Calculated properties

- TaZr$_{2}$CN$_{2}$ in I4mm: DFT-PBEsol resistivity times mean free path, ρλ (in the basal plane) 7.281 10⁻¹⁶ Ω m², resistivity times mean free path, ρλ (along c) 20.61 10⁻¹⁶ Ω m², Poisson's ratio (Hill average) 0.248, longitudinal speed of sound in a polycrystal 7.266 km/s, transverse speed of sound in a polycrystal 4.207 km/s, elastic Debye temperature 614.3 K
- cesium hydrosulfide (CsHS) in P2$_{1}$/m: DFT (r2SCAN) lattice constant a 4.888 Å, lattice constant b 5.387 Å, lattice constant c 7.266 Å, density 2.949 g/cm³, mean distance to the nearest neighbour 1.971 Å, mean distance from S to its nearest neighbour 1.345 Å
- AlB2-type manganese diboride, sheared by +2.25% between the [0001] and [11-20] axes: DFT (r2SCAN) mean distance to the nearest neighbour 1.916 Å, shortest distance from Mn to its first shell of neighbours 2.278 Å, longest distance from Mn to its first shell of neighbours 2.322 Å
- Ag$_{2}$CuSbSe$_{4}$ in I-42m: PBEsol+D3(BJ) theoretical band gap 0.0 eV
- CoNiGe$_{2}$Si$_{2}$ in R-3m: DFT-PBEsol density of states within about 0.2 eV of the Fermi level 0.205 states/eV per atom, shear modulus (Hill average) 62.92 GPa, Young's modulus (Hill average) 166.0 GPa, elastic constant C11 249.0 GPa, elastic constant C12 109.1 GPa, elastic constant C13 103.0 GPa
- LuSb₂O₄Cl in P4/mmm: DFT-PBEsol volume 15 Å³ per atom
- sodium yttrium sulfide (NaYS$_{2}$) in I4$_{1}$/amd: DFT (r2SCAN) volume 22 Å³ per atom [lab value: NaYS2 (R-3m): volume = 22.49 Å³/atom (302 K, diffraction)]
- Ti2S4Br3Cl in P1: SevenNet-l3i5+D3(BJ) (machine-learned potential) energy of formation -1.2 eV per atom
- La3Sn in Pm-3m: DFT-PBEsol density of states within about 0.2 eV of the Fermi level 1.299 states/eV per atom, Drude plasma energy (mean over directions) 4.246 eV, resistivity times mean free path, ρλ (mean over directions) 11.17 10⁻¹⁶ Ω m²
- V4Rh in I4/m: SevenNet-l3i5 (machine-learned potential) shear modulus (Hill average) 38.85 GPa, Young's modulus (Hill average) 108.5 GPa, elastic constant C11 221.3 GPa, elastic constant C12 139.9 GPa, elastic constant C13 160.3 GPa, elastic constant C33 214.2 GPa
- GaAl5P5Sb in P3m1: PET-OMat-S (machine-learned potential) (remark: without LO-TO splitting) top optical phonon 451 cm⁻¹
- PdSeO4 in C2/c, +3.6% uniaxial strain along [100], other dimensions held: DFT (LDA) theoretical smallest direct gap 1.402 eV
- Ba$_{2}$ScAgO$_{4}$ in P4/mmm: hybrid DFT (HSE06) lattice constant a 4.122 Å, lattice constant c 8.433 Å, density 5.695 g/cm³, mean distance to the nearest neighbour 2.220 Å
- YTeI in P4/nmm: PET-OMat-S+D3(BJ) (machine-learned potential) shear modulus (Hill average) 13.05 GPa, Young's modulus (Hill average) 36.04 GPa, elastic constant C11 60.29 GPa, elastic constant C12 51.05 GPa, elastic constant C13 31.25 GPa, elastic constant C33 107.8 GPa
- Ag$_{2}$MnPbS$_{4}$ in I-42m: DFT (r2SCAN) lowest optical phonon at the zone centre (negative if imaginary) 37.24 cm⁻¹
- Sc$_{2}$CuGa$_{3}$ in P3m1: MACE-MPA-0 (machine-learned potential) elastic constant C44 65.31 GPa, Poisson's ratio (Hill average) 0.204, longitudinal speed of sound in a polycrystal 5.235 km/s, transverse speed of sound in a polycrystal 3.192 km/s, elastic Debye temperature 404.6 K
- Ti6AgGe in P-6m2: PET-OMat-S (machine-learned potential) volume 17 Å³ per atom
- Ti$_{2}$W$_{3}$ in R-3m, biaxial ε$_{∥}$ = +2%, (0001) plane: MACE-MPA-0 (machine-learned potential) energy relative to the unstrained cell 12.40 meV/atom, mean in-plane stress, positive in tension 6.135 GPa
- ordered Sc$_{0.25}$Ga$_{0.25}$Al$_{0.5}$N in Cmmm, under uniaxial strain of -0.75% in the [100] direction: hybrid DFT (HSE06) (remark: without LO-TO splitting) top optical phonon 776 cm⁻¹
- ScTaGa in P4/nmm: DFT-PBEsol elastic constant C44 55.55 GPa, Drude plasma energy (mean over directions) 3.633 eV, Drude plasma energy (in the basal plane) 4.354 eV, Drude plasma energy (along c) 1.299 eV, resistivity times mean free path, ρλ (mean over directions) 18.66 10⁻¹⁶ Ω m², resistivity times mean free path, ρλ (in the basal plane) 13.38 10⁻¹⁶ Ω m²
- Sr2PbGeO4 in Pmm2: DFT (r2SCAN) volume 21 Å³ per atom
- LaY$_{2}$Cu$_{3}$O$_{6}$ in C2/m: DFT-PBEsol longitudinal speed of sound in a polycrystal 5.595 km/s, transverse speed of sound in a polycrystal 2.475 km/s, elastic Debye temperature 330.9 K
- ScZn$_{2}$SbS$_{5}$O in P1: MACE-MPA-0 (machine-learned potential) bulk modulus 74 GPa
- Ba$_{4}$PdPt$_{3}$Te$_{4}$ in C2: DFT (r2SCAN) bulk modulus 63 GPa